{"compound": "CaNdCoO₄", "space_group": "I4mm", "method": "r²SCAN+U", "density [g/cm³]": 6.18, "decomposition energy (negative if stable) [meV per atom]": 17}
{"compound": "orthorhombic MgSiN₂", "experiment": "longitudinal speed of sound 10.33 km/s (polycrystal), transverse speed of sound 5.99 km/s (polycrystal), Debye temperature 900 K (polycrystal, from elastic constants)", "method": "r²SCAN, from the elastic constants", "polycrystalline P-wave velocity VP [km/s]": 10.36, "polycrystalline transverse sound velocity [km/s]": 6.01, "ΘD (elastic) [K]": 901}
{"compound": "Fe7Co", "space_group": "Im-3m", "method": "DFT (r2SCAN)", "V/N [Å^3/atom]": 11.5}
{"compound": "RbCd₄P₃", "space_group": "R3̄m", "method": "r²SCAN+rVV10", "density [g/cm³]": 5.24, "decomposition energy (negative if stable) [meV per atom]": -5, "atomization energy per atom [eV atom⁻¹]": 2.38}
{"compound": "NiTe₂O₅", "space_group": "Pnma", "method": "r²SCAN+U", "calculated minimum direct band gap [eV]": 3.10, "calculated SOC-corrected band gap [eV]": 3.04}
{"compound": "Cd3BeTe4", "space_group": "I-42m", "method": "HSEsol", "calculated minimum direct band gap [eV]": 2.03, "calculated SOC-corrected band gap [eV]": 1.73, "density [g/cm³]": 5.85, "decomposition energy (negative if stable) [meV per atom]": 18}
{"compound": "La₄GeAsTe₂", "space_group": "P2/m", "method": "DFT (r2SCAN)", "V/N [Å^3/atom]": 32.5}
{"compound": "Hf4CoN2", "space_group": "Cmcm", "method": "DFT (r2SCAN)", "density [g/cm³]": 13.20, "decomposition energy (negative if stable) [meV per atom]": -3, "atomization energy per atom [eV atom⁻¹]": 6.95, "DOS(EF) [per eV per atom]": 0.36}
{"compound": "La₃NiGa₁₀", "space_group": "Pmmm", "method": "DFT (r2SCAN)", "r2SCAN London penetration depth λL in the clean limit, including any SOC correction [nm]": 71, "clean-limit coherence length (r2SCAN, with any SOC correction) [nm]": 1224, "electron–phonon coupling constant times mean square phonon energy [meV²]": 80.5, "logarithmic moment ω_log of the Eliashberg spectral function at the r2SCAN level, after any spin-orbit correction [meV]": 10.1}
{"compound": "Er4Rh7Ge6", "space_group": "Im-3m", "method": "DFT (r2SCAN)", "density [g/cm³]": 10.62, "decomposition energy (negative if stable) [meV per atom]": -60, "DOS(EF) [per eV per atom]": 0.48}
{"compound": "MgGeTeO₆", "space_group": "P4₂nm", "method": "DFT (r2SCAN)", "density [g/cm³]": 5.75, "decomposition energy (negative if stable) [meV per atom]": 6, "atomization energy per atom [eV atom⁻¹]": 4.55}
{"compound": "Sr₂Mn(OH)₆", "space_group": "P2₁/c", "method": "r²SCAN+U", "total magnetic moment per atom [Bohr magnetons per atom]": 0.00}
{"compound": "hexagonal LiIO₃", "system": "temperature: 300", "experiment": "thermal conductivity 0.65 W/(m K) (along c, 298 K)", "method": "Boltzmann equation in the hybrid HSE06", "HSE06-BTE ⟨κl⟩ at 300 K [W m-1 K-1]": 1.77, "LTC in the most thermally resistive direction at 300 K from the phonon Boltzmann equation at the HSE06 level [W m-1 K-1]": 1.75, "HSE06 Boltzmann-transport lattice thermal conductivity anisotropy (highest/lowest direction) at 300 K": 1.03, "avg. phonon linewidth/frequency (300 K, BTE, HSE06) [%]": 6.95, "relative coherence contribution to the lattice thermal conductivity at 300 K (BTE, HSE06) [%]": 21.71}
{"compound": "Bi₁₂GeO₂₀", "space_group": "I23", "experiment": "shear modulus 32 GPa, Young's modulus 82 GPa", "method": "DFT (r2SCAN)", "rigidity modulus [GPa]": 33, "Young's modulus E [GPa]": 84}
{"compound": "Zr₁₂AgAl₃", "space_group": "P4/mmm", "system": "(114) surface", "method": "DFT (r2SCAN)", "electron work function [eV]": 4.04}
{"compound": "Ba₇Bi₃O₂", "space_group": "I4/mmm", "system": "(110) surface", "method": "r²SCAN+rVV10", "electron work function [eV]": 2.16}
{"compound": "HfMn3", "space_group": "P3m1", "system": "(0001) surface", "method": "DFT (r2SCAN)", "surface energy σ [J m-2]": 2.00}
{"compound": "CoSbS", "space_group": "P2₁3", "system": "temperature: 600, carriers: electrons, doping: 19", "method": "DFT (r2SCAN)", "n-type power factor anisotropy at 600 K (AMSET, best-axis peak over worst-axis value at the same doping)": 1.0, "zT_max (n-type, 600 K, assumed κ_lat)": 1.78, "deformation potential Ξ of the conduction band [eV]": 2.0, "electronic dielectric constant supplied to AMSET": 20.7}
{"compound": "CdIn₄As₄Se", "space_group": "R3m", "method": "r²SCAN+rVV10", "bulk elastic modulus [GPa]": 59}
{"compound": "Ti₈C₃N₄", "space_group": "P4₃32", "method": "r²SCAN+rVV10", "V/N [Å^3/atom]": 10.3}
{"compound": "Y₂Ga", "space_group": "Pnma", "system": "(013) surface", "method": "r²SCAN+rVV10", "surface energy σ [J m-2]": 1.25}
{"compound": "ScTi₃N₄", "space_group": "Pm3̄m", "method": "DFT (r2SCAN)", "ω_log (r2SCAN) [meV]": 32.9, "London magnetic penetration depth of the defect-free crystal from r2SCAN [nm]": 37, "coherence length ξ of the defect-free superconductor calculated with the r2SCAN functional [nm]": 74, "Fermi-surface variation of the superconducting energy gap Δ calculated with r2SCAN [%]": 66, "twice the first moment of the Eliashberg function α²F(ω) in r2SCAN [meV²]": 1109}
{"compound": "ZrGeTe", "space_group": "P4/nmm", "experiment": "density 7.66 g/cm³ (tetragonal, X-ray density)", "method": "r²SCAN+D4", "density [g/cm³]": 6.98, "decomposition energy (negative if stable) [meV per atom]": -55, "DOS(EF) [per eV per atom]": 0.19}
{"compound": "Ca₃La₃(BO₃)₅", "space_group": "P6₃mc", "method": "DFT (r2SCAN)", "rigidity modulus [GPa]": 61, "Young's modulus E [GPa]": 156}
{"compound": "Tl₂Ag₂SnTe₄", "space_group": "Fmm2", "method": "hybrid DFT (HSE06)", "calculated VBM–CBM gap [eV]": 0.98}
{"compound": "K2TlGdI6", "space_group": "C2", "method": "r²SCAN+rVV10", "V/N [Å^3/atom]": 45.8}
{"compound": "Tm₂MgGe₂", "space_group": "P4/mbm", "system": "(301) surface", "method": "DFT (r2SCAN)", "surface energy σ [J m-2]": 1.38}
{"compound": "Zr2SiSb3", "space_group": "P21/m", "method": "DFT (r2SCAN)", "E_f [eV atom⁻¹]": -0.60}
{"compound": "SnW₂O₈", "space_group": "P2/c", "method": "DD-RSH-CAM with spin-orbit coupling", "calculated VBM–CBM gap [eV]": 5.46}
{"compound": "WC-type ZrSe", "space_group": "P6̄m2", "method": "DFT (r2SCAN)", "root-mean-square band velocity at EF [10⁵ m/s]": 3.31, "plasma energy along the a direction [eV]": 1.00, "ħω_p,b [eV]": 1.00, "plasma frequency along the c axis [eV]": 1.21}
{"compound": "CaMn₂P₂", "space_group": "P3̄m1", "method": "DFT (r2SCAN)", "total magnetic moment per atom [Bohr magnetons per atom]": 0.00}
{"compound": "GeMoO4", "space_group": "I41md", "method": "r²SCANh", "density [g/cm³]": 6.26, "decomposition energy (negative if stable) [meV per atom]": 59}